Calculated properties

We ran MS2 on Al2Ga3InN3P3 (P31m) and found that its atomic volume is 16.1 Å³/atom. When As2Ga3Sb (Pm) is calculated with DFT-PBE, the atomic volume is 25.8 Å³/atom. When BaSrZr2O6 (Amm2) (+0.8% biaxial strain in the (100) plane) is calculated with MACE-MPA-0 (machine-learned potential), the strain energy E_s is 1.773 meV/atom and the ⟨σ_∥⟩ (tension positive) is 2.284 GPa. We ran DFT-PBE on half-Heusler NiSbSc (F-43m) and found that its bulk elastic modulus is 103 GPa. We ran DFT-PBEsol on ordered In0.5Ga0.5Sb (P3m1) and found that its isotropic shear modulus μ (Hill approximation) is 23.12 GPa, its VRH Young's modulus is 59.43 GPa, its elastic stiffness coefficient c11 is 78.20 GPa, its elastic stiffness coefficient c12 is 32.83 GPa, its elastic stiffness coefficient c13 is 23.84 GPa and its elastic stiffness coefficient c33 is 97.99 GPa. We ran PET-OMat-S (machine-learned potential) on chalcopyrite zinc germanium arsenide and found that its bulk elastic modulus is 57 GPa. When C11b NbSi2 (I4/mmm) is calculated with DFT-PBE, the density of electronic states g(E) within roughly 0.2 eV on either side of the Fermi level is 0.315 states/eV per atom. We ran rSCAN on Cl6CsPbRb (F-43m) (remark: doubtful) and found that its directionally averaged hole effective mass (harmonic mean) is 1.535 m_0. When RbCdBr3 (rubidium cadmium bromide) (P63mc) is calculated with SevenNet-0 (machine-learned potential), the atomic volume is 35.5 Å³/atom. We ran MACE-MPA-0 (machine-learned potential) on AlCuLa4O8 (C2/m) and found that its formation energy per atom is -3.08 eV atom⁻¹. We ran PBE+D3(BJ) on MoSeTe (P-6m2) (+2.25% uniaxial strain along [1-100], other dimensions held) and found that its average nearest-neighbor distance is 2.624 Å, its shortest Se–X distance (X in the first shell) is 2.553 Å and its maximum distance from Se to its first-shell neighbors is 2.568 Å. We ran PET-OMat-S (machine-learned potential) on CrHfN2 (P4/mmm) and found that its formation energy per atom is -1.12 eV atom⁻¹. We ran MACE-MPA-0 (machine-learned potential) on MoN2Ti (P-3m1) and found that its atomic volume is 9.9 Å³/atom. We ran DFT-r2SCAN on As2CaMn2O8 (R-3) and found that its magnetic moment is 0.00 Bohr magnetons per atom. We ran DFT-PBEsol on Al2ClSb (R-3m) and found that its formation energy per atom is -0.09 eV atom⁻¹. When Nb2PtCu (P4/mmm) is calculated with DFT-PBE, the mass density is 11.39 g/cm3, the average nearest-neighbor distance is 2.704 Å, the length of lattice vector a is 3.444 Å, the c is 5.463 Å and the mean distance between the niobium site and the 14 closest atoms is 2.970 Å. When ZnSnO3 (zinc metastannate) (R3c) (-3.6% biaxial strain in the (0001) plane, other dimensions held) is calculated with rev-vdW-DF2, the directionally averaged hole effective mass (harmonic mean) is 1.953 m_0, the strain energy E_s is 40.35 meV/atom and the ⟨σ_∥⟩ (tension positive) is -17.25 GPa. When ordered Ge0.25Si0.75O2 (R3m) is calculated with revPBE, the atomic volume is 18.7 Å³/atom. When WReS4 (P-6m2) (at 2 GPa) is calculated with rev-vdW-DF2, the length of lattice vector a is 3.144 Å, the c is 11.97 Å, the mass density is 8.072 g/cm3 and the average nearest-neighbor distance is 2.407 Å. Experiment gives GaPO4 (P3121) a band gap of 7.1 eV. We ran DFT-PBEsol on α-gallium phosphate (P3121) and found that its calculated minimum direct energy gap is 4.386 eV. In the lab, CdCl2 (R-3m) shows a volume of 24.94 Å³/atom (diffraction). When CdCl2 (cadmium chloride) (Pbcn) is calculated with DFT-r2SCAN, the atomic volume is 24.7 Å³/atom. When Al2GaSb3 (Cc) is calculated with PET-MAD-S 1.6 (machine-learned potential), the formation energy per atom is -0.25 eV atom⁻¹. When MoN2V (P-6m2) (-0.5% biaxial strain in the (0001) plane) is calculated with PET-OMAD-S (machine-learned potential), the strain energy E_s is 0.897 meV/atom and the ⟨σ_∥⟩ (tension positive) is -3.205 GPa. When InBAs2 (P-4m2) is calculated with DFT-PBEsol, the calculated band gap E_g is 0.00 eV. We ran DFT-PBE on ordered Hf0.375Ti0.625N (Pmmm) and found that its length of lattice vector a is 4.376 Å, its unit-cell edge length b is 4.382 Å, its c is 8.765 Å, its mass density is 8.761 g/cm3 and its average nearest-neighbor distance is 2.156 Å. When CoFeGeSi (P21) is calculated with DFT-PBE, the maximum site-projected spin moment is 0.802 μ_B. We ran DFT-PBE on Ag2NiSn (Pm) (+1.2% biaxial strain in the (001) plane) and found that its length of lattice vector a is 5.632 Å, its unit-cell edge length b is 4.546 Å, its c is 5.571 Å, its mass density is 9.220 g/cm3, its average nearest-neighbor distance is 2.673 Å and its shortest Sn–X distance (X in the first shell) is 2.583 Å. We ran DFT-PBE on GeSn3C4 (R3m) (at 15 GPa) and found that its atomic volume is 14.0 Å³/atom. We ran DFT-HSE06 on a sheet of GeTe and found that its calculated minimum direct energy gap is 1.159 eV. When TaNbS4 (P-6m2) is calculated with DFT (LDA), the density of electronic states g(E) within roughly 0.2 eV on either side of the Fermi level is 0.853 states/eV per atom. We ran DFT (LDA) on Nb2Si6Ti (C222) and found that its density of electronic states g(E) within roughly 0.2 eV on either side of the Fermi level is 0.251 states/eV per atom. When Co3GeSi2Ti3 (P-62m) is calculated with RPBE (remark: doubtful: it includes the strain energy of another functional's geometry), the formation energy per atom is -0.61 eV atom⁻¹.